Y3CoAl3Sn2 in P-62m
functional: HSE06 hybrid DFT
remark: doubtful: it includes the strain energy of another functional's geometry
formation energy: -0.65 eV per atom

Ca3LaY3Te8 in R-3m, W-on-Y substitution, site fraction 1/6
functional: HSE06 hybrid DFT
density of states within about 0.4 eV of the Fermi level: 0.281 states/eV per atom

ordered GaP0.2As0.6Sb0.2 in R3m, Si-on-As substitution (site 1 of 3), site fraction 1/12
functional: HSE06 hybrid DFT
calculated widest gap near the Fermi level: 0.413 eV
calculated gap between filled and empty levels: 0.000 eV

Tl2PbHfSe4 in C2/c
functional: r2SCAN meta-GGA
lattice constant a: 16.08 Å
lattice constant b: 8.553 Å
lattice constant c: 7.056 Å
observed: a = 15.948, b = 8.472, c = 6.973 Å (on the paper's own axes)

Sr3Ag2In9 in C2/m, neutral In interstitial, 28-atom cell
functional: r2SCAN+D3(BJ)
density of states within about 0.4 eV of the Fermi level: 0.311 states/eV per atom

Fe6BSi2 in P31m, neutral vacant Fe site (14-fold site), cell size N_atoms = 27
functional: DFT (PBEsol)
density of states within about 0.4 eV of the Fermi level: 0.748 states/eV per atom
spin polarisation near the Fermi level: -36.25 %
net spin moment of the cell: 32.59 μB
largest spin moment on one atom: 2.170 μB

LiFePb2O6 in R3, neutral Pb-on-Fe antisite, 40-atom cell, chemical potentials of the pure elements
functional: r2SCAN meta-GGA
formation energy: 2.20 eV

FrMnCl3 in P6_3/mmc, Al-on-Mn substitution, site fraction 1/6
functional: DD-RSH-CAM
calculated widest gap near the Fermi level: 6.176 eV
net spin moment of the cell: 24 μB
largest spin moment on one atom: 4.654 μB

MgY3N in Pm-3m, neutral vacant Mg site, 40-atom cell, chemical potentials of the pure elements
functional: HSE06 hybrid DFT
remark: doubtful: it includes the strain energy of another functional's geometry
formation energy: 2.46 eV

TlYbS2 in R-3m, neutral vacant S site, cell size N_atoms = 28
functional: r2SCAN meta-GGA
density of states within about 0.4 eV of the Fermi level: 0.300 states/eV per atom

Sr3As2 in Immm, (010) surface plane, 11.9 Å thick
functional: DFT (PBEsol)
surface energy: 0.43 J/m²

LaCe3Pt16In4 in P-43m
functional: r2SCAN meta-GGA
volume: 18.6 Å³ per atom

ordered Sc0.25In0.5Al0.25N in R3m
functional: r2SCAN+D3(BJ)-ATM
volume: 11.1 Å³ per atom

Sr4TiCoO8 in Cmmm, neutral O interstitial, 28-atom cell, from the pure elements
functional: SOGGA
remark: doubtful: it includes the strain energy of another functional's geometry
formation energy: 0.46 eV

Y4CSn2 in I4/mmm, (100) surface plane, 9.5 Å thick
functional: r2SCAN meta-GGA
surface energy: 1.17 J/m²

Nb4SnSe8 in F-43m
functional: DFT (PBEsol)
formation energy: -0.77 eV per atom